Calculated properties

LiAlSi2N4 (Pc)
functional: HSE
atomic volume: 10 Å³/atom

TlAuF4 (I4/mcm)
functional: HSE
atomic volume: 20 Å³/atom

Li3Fe4Se4 (Cmm2)
functional: r²SCAN
atomic volume: 18 Å³/atom

Sc2ThS4 (C2/m)
functional: r²SCAN
atomic volume: 22 Å³/atom

Ca4Mn3SnO12 (P2_1/m)
functional: r2SCAN+U
atomic volume: 11 Å³/atom

LuSnTaO6 (P21/c)
functional: r²SCAN
atomic volume: 12 Å³/atom

Li2Co2(PO4)(P2O7) (P1)
functional: r2SCAN+U
atomic volume: 12 Å³/atom

Mn3MoO6 (R-3m)
functional: r2SCAN+U
atomic volume: 16 Å³/atom

NaGaO2 (sodium gallate) (I-42d)
functional: HSE
atomic volume: 13 Å³/atom
experiment: NaGaO2 (Pna21): volume 13.12 Å³/atom (diffraction)

2H-WSeS (P63mc)
functional: r2SCAN+D4
atomic volume: 19 Å³/atom

Hf4MoAs3 (I4/mcm)
functional: r²SCAN
atomic volume: 18 Å³/atom

LaMg2RuO6 (C2/m)
functional: r2SCAN+rVV10
atomic volume: 13 Å³/atom

EuAuSi (P-6m2)
functional: r²SCAN
atomic volume: 23 Å³/atom

V2IrB2 (P4/mbm)
functional: r²SCAN
atomic volume: 10 Å³/atom

Cs4Au3Br (Im-3m)
functional: GGA-PBE
atomic volume: 42 Å³/atom

AlSbI6 (C2/m)
functional: r2SCAN+D4
atomic volume: 44 Å³/atom
experiment: volume 43.04 Å³/atom (diffraction)

PbFe2V2O8F2 (C2/m)
functional: r2SCAN+U
atomic volume: 13 Å³/atom
experiment: volume 13.29 Å³/atom (diffraction)

AsOF3 (arsenic oxytrifluoride) (R3m)
functional: r2SCAN+D4
atomic volume: 13 Å³/atom

Ta3B3C (Cmcm)
functional: r²SCAN
atomic volume: 10 Å³/atom

LiCa2Si2 (P4/mbm)
functional: r²SCAN
atomic volume: 24 Å³/atom

NaAlGe (P4/nmm)
functional: GGA-PBE
atomic volume: 22 Å³/atom
experiment: volume 21.46 Å³/atom (diffraction)

RbFeSBr2 (Cmcm)
functional: r2SCAN+rVV10
atomic volume: 30 Å³/atom

RbFeCl3 (Amm2)
functional: GGA-PBE
atomic volume: 27 Å³/atom

PNH2Br3 (P-1)
functional: r2SCAN+D4
atomic volume: 21 Å³/atom